DFT results

We ran PET-MAD-S 1.6 (machine-learned potential) on Sr2AgPdAu8 (P-6m2) (2 + 2 superlattice) and found that its volume is 21.2 Å³/atom.
We ran SevenNet-0+D3(BJ) (machine-learned potential) on Cs2PdBiSb (Amm2, orthorhombic) (1 + 1 superlattice) and found that its volume is 37.3 Å³/atom.
We ran PBEsol on Sc2Te3 (I41md, tetragonal) and found that its volume is 38.3 Å³/atom. Experiment gives Sc2Te3 (Fddd) a volume of 29.41 Å³/atom (298 K, diffraction).
We ran PET-MAD-S 1.6 (machine-learned potential) on TiAg3 (Pmmn, orthorhombic) and found that its volume is 16.9 Å³/atom.
When VCrN (P-31m) (2 + 2 superlattice) is calculated with PBEsol, the volume is 9.7 Å³/atom.
We ran r2SCAN on TiNbAl2 (P4/mmm) (1 + 1 superlattice) and found that its volume is 16.4 Å³/atom.
When Ti4PdCu (Cmmm, orthorhombic) is calculated with PBEsol, the volume is 15.3 Å³/atom.
When Y3ZrIr2Rh2 (P4/mmm, tetragonal) (4 + 4 superlattice) is calculated with PBEsol, the volume is 18.9 Å³/atom.
When HfTi2AlN (Cmcm, orthorhombic) is calculated with HSE06, the volume is 14.6 Å³/atom.
We ran SevenNet-l3i5 (machine-learned potential) on B1 VC and found that its volume is 9.0 Å³/atom. Experimentally, it has a volume of 9.14 Å³/atom (diffraction).
We ran r2SCAN on HfAuIn (F-43m, cubic) and found that its volume is 22.1 Å³/atom.
We ran r2SCAN on Sc2Ni8ZnAu (P-4m2, tetragonal) (1 + 1 superlattice) and found that its volume is 12.7 Å³/atom.
We ran MACE-MPA-0 (machine-learned potential) on SrCu2O2 (I41/amd, tetragonal) and found that its volume is 15.1 Å³/atom.
When CuPt-ordered Al0.5Ga0.5As (R3m, rhombohedral) is calculated with CHGNet 0.3.0 (machine-learned potential), the volume is 23.6 Å³/atom.
When WMoRuRh (P4mm, tetragonal) (1 + 1 superlattice) is calculated with PBEsol, the volume is 14.4 Å³/atom.
We ran r2SCAN on Ba2HFI2 (P21/m, monoclinic) (2 + 2 superlattice) and found that its volume is 29.2 Å³/atom.
We ran rVV10 on ZrSnS2TeSe (Pm, monoclinic) (1 + 1 superlattice) and found that its volume is 27.0 Å³/atom.
We ran PET-OMAD-S (machine-learned potential) on Hf4ZrTiN2 (Cmmm, orthorhombic) (2 + 2 superlattice) and found that its volume is 16.6 Å³/atom.
When Pb2CdHgS3Se (R3m, rhombohedral) (2 + 2 superlattice) is calculated with MACE-MPA-0 (machine-learned potential), the volume is 24.6 Å³/atom.
We ran PBEsol+D3 on Rb2CuAuC4 (P4/mmm, tetragonal) (1 + 1 superlattice) and found that its volume is 24.4 Å³/atom.
When HfZrSe2Te2 (P-3m1) (2 + 2 superlattice) is calculated with rev-vdW-DF2, the volume is 27.6 Å³/atom.
We ran PET-OMAD-S (machine-learned potential) on Ba3SSe2 (P-3m1, trigonal) and found that its volume is 34.1 Å³/atom.
When Lu2H2ClI3 (P3m1, trigonal) is calculated with LDA, the volume is 22.1 Å³/atom.
We ran PET-MAD-S 1.6 (machine-learned potential) on Ca2MgBeSb2H2 (P3m1, trigonal) (1 + 1 superlattice) and found that its volume is 19.8 Å³/atom.
We ran PET-OMat-S (machine-learned potential) on NbFeNi2 (P4/mmm) and found that its volume is 12.4 Å³/atom.
We ran r2SCAN on HfZrSi2Se8 (I-4, tetragonal) and found that its volume is 22.1 Å³/atom.
We ran HSE06 on TiZnMg2 (P4/mmm, tetragonal) and found that its volume is 18.0 Å³/atom.
When Ca4Mg3Cd (Im-3m) is calculated with PBEsol, the volume is 29.2 Å³/atom.
When Ba4Mg3Cd (Im-3m) is calculated with PBEsol, the volume is 38.2 Å³/atom.
When Ge3SSeTe (Imm2) is calculated with HSE06, the volume is 23.9 Å³/atom.
When TaW2 (Fd-3m, cubic) is calculated with r2SCAN, the volume is 17.3 Å³/atom.
When SrCaGe2N2 (P4mm, tetragonal) (1 + 1 superlattice) is calculated with MACE-MPA-0 (machine-learned potential), the volume is 17.6 Å³/atom.